| compound | space group | case | method | remark | result | experiment |
|---|---|---|---|---|---|---|
| rhombohedral Al₃V₃O₈ | R3̄m | - | r2SCAN | - | density 4.41 g/cc; cohesive energy E_c 6.30 eV atom⁻¹; D(E_F) 0.205 per eV per atom | - |
| hexagonal WS₂ | P6̄2c | - | HSE06 | - | calculated band gap 1.8 eV | WS2 (2H, P63/mmc): band gap 1.35 eV |
| monoclinic TlAgV₂O₇ | C2 | - | HSE06 | - | calculated smallest direct gap 2.83 eV; density 5.40 g/cc; ΔE vs. competing phases 1 meV per atom | - |
| hexagonal Sc₃V₂Si₃ | P6₃/mcm | - | r2SCAN | - | bulk modulus B 101 GPa | - |
| monoclinic LaYI₄Br₂ | C2 | - | an estimate of Ce³⁺'s light (r2SCAN+U ΔSCF and a learned potential's force constants) | - | estimated Stokes shift of the Ce³⁺ emission 0.12 eV; estimated FWHM of each of the two Ce³⁺ emission bands at 300 K 130 meV | - |
| cubic Co₂₈Ni | I4̄3m | - | r2SCAN | - | maximum on-site magnetic moment 2.07 μB; magnetisation μ_0M 1.92 T; absolute spin polarisation at the Fermi level 67 %; FM stabilisation energy against the most favourable competing order 128 meV per magnetic atom | - |
| triclinic Mg₇Zn₃Ni₅O₁₅ | P1 | - | HSE06 | the magnetic order is undecided | magnetization M 0.0 μB per atom | - |
| orthorhombic GaSbO₃ | Pnma | element: Sb | r2SCAN, calibrated | - | ¹²¹Sb Mössbauer isomer shift -5.18 mm/s | - |
| orthorhombic La₃MoO₇ | P2₁2₁2₁ | - | r2SCAN+U | - | maximum on-site magnetic moment 0.49 μB; magnetisation μ_0M 0.00 T; FM stabilisation energy against the most favourable competing order -22 meV per magnetic atom | - |
| orthorhombic LiSbS₂ | Pnma | - | r2SCAN+D4 | - | bulk modulus B 35 GPa | - |
| GdGa2 | P6/mmm | (11-22) surface | r2SCAN | - | surface energy σ 1.2 J/m^2 | - |
| hexagonal ScAl₂Te₄ | P6₃mc | - | HSE06 | - | calculated band gap 0.0 eV | - |
| orthorhombic Sr₂PaN₃ | Fddd | neutral N-site vacancy (V_{N}), μ_N at the N-rich limit | r2SCAN+rVV10 | - | defect formation enthalpy ΔH_f 3.8 eV | - |
| hexagonal NbSb | P6₃/mmc | - | r2SCAN | - | shear modulus 65 GPa; Young modulus 166 GPa | - |
| chalcopyrite CuAlTe₂ | - | (110) slab | RPBE | relaxed again to a volume 8% larger than its try's | H adsorption energy (RPBE) 0.41 eV; energy of adsorption of CO (GGA-RPBE) -0.48 eV; energy of adsorption of H minus that of CO using the Hammer–Hansen–Nørskov revised PBE (RPBE) functional 0.90 eV | - |
| PbSc2S4 | Fd-3m | - | r2SCAN+rVV10 | - | average volume per atom 25 A^3/atom | PbSc2S4 (Pnma): volume 21.40 Å³/atom (diffraction) |
| tetragonal Ca₇PtTa₁₆O₄₈ | I4/mmm | (001) slab | r2SCAN | perhaps lowered by a distortion | surface energy σ 1.3 J/m^2 | - |
| tetragonal Gd₅IrSb₄ | I4/m | - | r2SCAN+rVV10 | - | bulk modulus B 69 GPa | - |
| cubic MgHf₃BO₃ | Pm3̄m | - | a learned potential, on a structure that the potential relaxed and DFT didn't | - | V_MLIP (MLIP-relaxed geometry, not DFT-relaxed) 11.94 A^3/atom; E_f (MLIP energy and geometry, not DFT-relaxed) -2.098 eV atom⁻¹; MLIP energy above competing phases (MLIP-relaxed structure, no DFT relaxation) 363 meV per atom | - |
| monoclinic ZnGa₄SnSi₃O₁₅ | P2₁/m | (001) slab | r2SCAN | - | surface energy σ 0.5 J/m^2 | - |
| tetragonal Ta₈As₃Se | P4mm | - | r2SCAN+rVV10 | - | formation enthalpy -0.5 eV atom⁻¹ | - |
| triclinic ScNiPd₄Pt₈ | P1̄ | (111) slab | r2SCAN | - | surface energy σ 1.6 J/m^2 | - |
| hexagonal Na₂Te | P6₃/mmc | - | HSE06+D3 | - | magnetization M 0.0 μB per atom | - |
| Mg15Hf16GeN32 | P-4m2 | (001) surface | r2SCAN | - | surface energy σ 1.3 J/m^2 | - |
| LiLaO2 | P21/c | - | r2SCAN | - | density 5.64 g/cc; ΔE vs. competing phases 10 meV per atom; cohesive energy E_c 5.83 eV atom⁻¹ | - |
| cubic Tb₄MgNi | F4̄3m | (110) slab, spin polarisation off | r2SCAN | - | vacuum work function 3.3 eV | - |
| CsBa16O16 | Cmmm | - | PBEsol | - | shear modulus 12 GPa; Young modulus 31 GPa | - |
| monoclinic CrTaO₄ | P2/c | - | r2SCAN | - | density 7.71 g/cc; ΔE vs. competing phases -20 meV per atom; cohesive energy E_c 6.64 eV atom⁻¹ | - |
| half-Heusler ZrPdGe | F-43m | (100) surface | r2SCAN+rVV10 | may be polar | surface energy σ 2.1 J/m^2 | - |
| monoclinic Ga₆GeIO₁₃F₃ | Cm | - | optB86b-vdW | - | density 5.84 g/cc; ΔE vs. competing phases 66 meV per atom | - |
| Cu2Ni2Te5Se | Pmmn | - | r2SCAN | - | density 6.91 g/cc; ΔE vs. competing phases 82 meV per atom; cohesive energy E_c 3.21 eV atom⁻¹; D(E_F) 0.37 per eV per atom | - |
| hexagonal BaPbSi₃O₉ | P6̄c2 | - | r2SCAN | - | average volume per atom 15 A^3/atom | - |